| formula | symmetry | case | method | remark | result | measured |
|---|---|---|---|---|---|---|
| SmScFe2Si2 | P4/nmm, #129 | - | r2SCAN | 4f moments left out | net magnetization 0.75 μB/atom | - |
| Zn4HfN4 | Pbam, #55 | no spin | r2SCAN | - | formation energy -0.46 eV/atom | - |
| TiMoSe2S2 | P3m1, #156 | - | r2SCAN+rVV10 | - | shear modulus μ 27 GPa; Young's modulus 67 GPa | - |
| Mn2SiTe4 | Pccm, #49 | - | r2SCAN+rVV10 | - | crystallographic density D_x 4.92 g/cc; energy above the lowest-energy combination of other phases 36 meV per atom; cohesive energy (E_coh) 3.44 eV/atom | - |
| CmSI | P2_1/c, #14 | - | r2SCAN+rVV10 | - | crystallographic density D_x 7.66 g/cc; energy above the lowest-energy combination of other phases 12 meV per atom; cohesive energy (E_coh) 4.84 eV/atom | - |
| AsF5 (arsenic pentafluoride) | P6_3/mmc, #194 | (10-10) surface plane | r2SCAN+rVV10 | - | ionization energy 10.56 eV | - |
| Zr2Mn3Ge | P6_3/mmc, #194 | (10-12) surface plane | r2SCAN | - | surface energy per unit area 1.96 J m-2 | - |
| Tb2Er2Fe2NiCuC4 | P-4m2, #115 | - | r2SCAN | - | formation energy -0.37 eV/atom | - |
| LuScTcAu | P4/nmm, #129 | - | PBEsol | - | formation energy -0.50 eV/atom | - |
| Cr5HfNb6Se18 | P-31m | - | r2SCAN | - | net magnetization 0.54 μB/atom | - |
| Bi3InTe6 | P2/m, #10 | - | r2SCAN+rVV10 | - | net magnetization 0.00 μB/atom | - |
| Ba2PtO2 | I4/mmm | - | r2SCAN | with spin-orbit coupling | energy above the lowest-energy combination of other phases 53 meV per atom | - |
| HfF4 (hafnium tetrafluoride) | I4_1/a, #88 | - | the learned potential PET-MAD, at its own relaxed structure and not DFT's | - | MLIP-relaxed volume 12.17 Å3/atom; MLIP formation energy (MLIP-relaxed structures) -4.041 eV/atom; MLIP energy above competing phases (MLIP-relaxed structures) 42 meV per atom | HfF4 (C2/c): volume = 11.89 Å³/atom (diffraction); HfF4 (monoclinic, C2/c): formation enthalpy = -1931 kJ/mol, or -4.003 eV/atom |
| La3B2 | P4/mbm | - | r2SCAN | - | formation energy -0.05 eV/atom | - |
| TiPd5Se | P4/mmm, #123 | - | r2SCAN | - | net magnetization 0.00 μB/atom | - |
| NdInVN3 | P2_1/c, #14 | - | r2SCAN | - | formation energy -1.05 eV/atom | - |